{"compound": "aqueous-phase deprotonation reaction [Pb(C3H4N2)(H2O)3]²⁺ → [Pb(C3H4N2)(OH)(H2O)2]⁺ + H⁺", "system": "ligand, in any protonation state: imidazole", "method": "PBE0-D3(BJ)/SMD//B3LYP-D4 with no outer waters and a literature proton hydration energy", "remark": "the same calculation in ωB97M-V/SMD missed its lab check; the method's mean absolute error on like measurements is 4.1 log units", "acid dissociation constant (pKa) at 25 °C": 8.5}
{"compound": "CH3C(C)C(C)(CH3)O* → CH3C(C)C(CH3)O* + C* on Ru(0001)", "method": "optB88-vdW//rev-vdW-DF2", "remark": "not checked against measurements", "reaction energy with each species adsorbed separately [eV]": -0.62}
{"compound": "gas-phase dissociative electron attachment e⁻ + GeH2(NMe3) → GeH(NMe3) + H⁻", "method": "ωB97M-V//ωB97X-D3(BJ)", "remark": "not checked against measurements", "0 K thermochemical threshold energy [eV]": 2.26}
{"compound": "gas-phase dissociative ionization e⁻ + GaMe(nBu) → Ga(nBu) + CH3⁺ + 2 e⁻", "method": "PBE0-D3(BJ)//ωB97X-D3(BJ)", "remark": "not checked against measurements", "0 K thermochemical threshold energy [eV]": 11.50}
{"compound": "amorphous In-Ga-Zn oxide (In:Ga:Zn = 3:1:2)", "system": "O atom (bonded to 4 In; 3.46 Å from the defect) at an O vacancy (charge +2; the missing O was bonded to 3 In; nearest metals In at 2.1 Å, In at 2.2 Å, In at 2.6 Å, In at 2.7 Å and Zn at 3.6 Å)", "method": "LAK on r²SCAN geometries", "remark": "such values missed their lab check; a learned potential made the glass", "¹⁷O quadrupole coupling C_Q (eQV_zz/h) [MHz]": 3.80}
{"compound": "Zn-Hf codoped zincblende AlN with 25% and 25% of the cations replaced, respectively", "system": "stress-free, Al24Zn12Hf12N48 SQS supercell, one configuration", "method": "GGA-PBEsol", "remark": "not checked against measurements", "E − Ewz [meV per formula unit]": 46.5}
{"compound": "the reaction Si(CH3)2(N(C(CH3)(NCH3))(CH3))* → Me-amd* + Si(CH3)2* on Ni(111)", "system": "Me-amd: N,N'-dimethylacetamidinate", "method": "rev-vdW-DF2", "TS N···Si distance (bond cleavage) [Å]": 2.58, "imaginary frequency of the transition state (magnitude, rigid slab) [cm-1]": 146, "net adsorbate charge at the transition state from Bader analysis [e]": -0.02, "change in forward activation energy on including zero-point energy [eV]": -0.05}
{"compound": "aluminum nitride", "space_group": "P6_3mc, hexagonal", "system": "ordered alloy formed by replacing 1 out of every 8 Al atoms with C, WZ structure, P3m1 Al7CN8 cell, charge state q = 0, (10-10)[-12-10] shear loading, other σij = 0", "method": "r2SCAN meta-GGA", "remark": "run without spin, though a magnetic state lies lower at the highest stress", "ΔV/V0 at shear strain γ = 19.2% [%]": -0.6, "ΔV/V0 at shear strain γ = 21% [%]": -0.8, "ΔV/V0 at shear strain γ = 22.8% [%]": -1.0, "ΔV/V0 at shear strain γ = 24.5% [%]": -1.6}
{"compound": "Ge(100)-(2×1), with one OH and one H on each dimer, and every OH on the same side of the row", "system": "band of the Hf-N stretch of N bonded to two C and Hf (mixed with the rock of CH3 bonded to C; rock of CH3 bonded to N; the highest in wavenumber of 3 such; one mode per cell) at the reacting site after the step O-H* + Hf(NEtMe)4 → O-Hf(NEtMe)3* + HNEtMe, 1.3 nm² cell", "method": "r²SCAN+rVV10", "remark": "not checked against measurements; this method's intensities are noisy on Si and Ge, and weak ones by twofold or more; the product may have lower forms", "IR intensity per cell with the field normal to the surface [km/mol]": 1.7}
{"compound": "tetragonal (P42/nmc) ZrO2 with Ce on 6.25% of the cation sites", "system": "clamped to the polar phase's (001) plane at +2% biaxial strain, in its own lowest orientation, one quasi-random Zr30Ce2O64 cell", "method": "r2SCAN meta-GGA", "remark": "not checked against measurements; the tetragonal cell is distorted, and is tetragonal only on average", "one third of the trace of the optical dielectric tensor": 4.92}
{"compound": "interstitial H near the interface of Al2O3 on 4H-SiC(0001)", "system": "4.9 Å into the amorphous Al2O3 from interface 1, the Si face, (0001), of 4H-SiC against Al2O3, bonded to 1 O at charge +1, bonded to 2 Al at charge -1", "method": "HSE06 hybrid DFT", "remark": "one site in one model; this method missed its lab check", "1H isotropic hyperfine interaction at the main spin-bearing atom, charge state 0 [MHz]": 1372.6}
{"compound": "β-Si3N4(0001) at surface densities of 6.0 Cl nm⁻² and 6.0 NH nm⁻²", "system": "etch step (*N)2(*NH)SiCl + HF(g) + HF(g) → (*N)2(*NH)SiF + HCl(g) + HF(g) (HF replacing Cl, with a second HF as the proton's relay), in-plane cell area of 1.50 nm²", "method": "rev-vdW-DF2//r²SCAN+rVV10", "remark": "not checked against measurements", "E(slab with both reactants co-adsorbed) − E(slab) − ΣE(isolated molecules) [eV]": -0.52, "overall reaction energy (isolated reactants to isolated products) [eV]": -0.54, "energy of the adsorbed products relative to the separated reactants [eV]": -0.98, "product desorption energy (total for both gas molecules) [eV]": 0.45}
{"compound": "non-crystalline Si4O5N2", "system": "reaction Si-O + HF → Si-F + H-O of one molecule with one Si-O bond, for one representative 1.59 Å Si–O bond, attacked Si coordinated by 4 O, leaving O by 2 Si, Si–O–Si angle 128°", "method": "PBE0-D3(BJ) on r²SCAN+rVV10 geometries", "remark": "not checked against measurements; a learned potential made the glass", "insertion energy of the intact molecule from the gas phase to a site beside the bond in the empty glass [eV]": -0.30}
{"compound": "LiAg2Al", "space_group": "Fm-3m", "method": "RPBE", "a-axis lattice constant [Å]": 6.421, "lab value": "a = 6.316 Å (diffraction)"}
{"compound": "gas-phase reaction Ga(NEtMe)3 + H2O → Ga(NEtMe)2(OH) + HNEtMe", "method": "ωB97M(2)//PBE0-D3(BJ)", "remark": "not checked against measurements; the reactants first form a complex; the barrier from the reactants' complex may be much higher", "ΔH^‡ at 298 K for one step, referenced to isolated reactants [kJ mol⁻¹]": -24.9}
{"compound": "rock salt-type Al0.67Sc0.33N:In (2.08% of cations)", "system": "stress-free, Al31Sc16InN48 SQS supercell, one configuration", "method": "GGA-PBEsol", "remark": "the same calculation in r2SCAN+rVV10 missed its lab check", "E − Ewz [meV per formula unit]": 42.3}